At the r2SCAN+rVV10 level, planar-constrained hexagonal h-AlN with 20.8% of the cations replaced by B (zero external stress, random alloy modelled by one Al38B10N48 SQS) (remark: not checked against measurements) shows a lattice parameter a of 3.100 angstrom and a unit-cell parameter c of 4.487 angstrom.
According to r2SCAN+rVV10, the 180° DW on (21-30) in wurtzite-type Al0.870Sc0.130N (IDB* domain wall, kink-to-kink distance 2½ cells, step carried by the kinks already present, one random site decoration over 216 sites) has a unit-cell parameter a in the single-domain state of 3.160 angstrom and a lattice parameter c of a single domain of 5.003 angstrom.
At the HSE06 level, wurtzite Al0.75Sc0.25N with In on 4.17% of the cation sites (stress-free, one quasi-random Al34Sc12In2N48 cell) (remark: not checked against measurements) shows a lattice parameter a of 3.235 angstrom and a unit-cell parameter c of 5.041 angstrom.
According to PBEsol, anatase TiO2 with 1 Ba for Ti and 2 F for O in 8 formula units (lowest arrangement found, stress-free, space group P-42m, the ideal anatase cell's axes a ≤ b) (remark: not checked against measurements) has a lattice parameter a of 3.798 angstrom, a b lattice parameter of 3.798 angstrom, a c-axis length of 10.650 angstrom and a formula unit volume Vfu of 38.41 Å^3.
In experiments on ZrPd3 (P63/mmc), a = 5.623, c = 9.254 Å (TiNi3 type). According to r2SCAN, D024 ZrPd3 in P6_3/mmc has a lattice parameter a of 5.644 angstrom and a c-axis length of 9.279 angstrom.
At the r2SCAN level, zinc-blende Al0.75Sc0.25N co-doped with 4.17% Zn on the cation sublattice and 4.17% O on the anion sublattice (zero external stress, random alloy modelled by one Al34Sc12Zn2N46O2 SQS) (remark: not checked against measurements) shows a lattice parameter a of 4.502 angstrom.
At the HSE06 level, wz-AlN:Zn,Si with 12.5% Zn and 12.5% Si as percentages of all cation sites (zero external stress, random alloy modelled by one Al36Zn6Si6N48 SQS) (remark: not checked against measurements) shows a lattice parameter a of 3.103 angstrom and a unit-cell parameter c of 4.991 angstrom.
Experimentally, BaNi2P2 (I4/mmm) has a = 3.947, c = 11.82 Å. At the r2SCAN level, the barium nickel phosphide BaNi2P2 in I4/mmm shows a lattice parameter a of 3.905 angstrom and a c-axis length of 12.038 angstrom.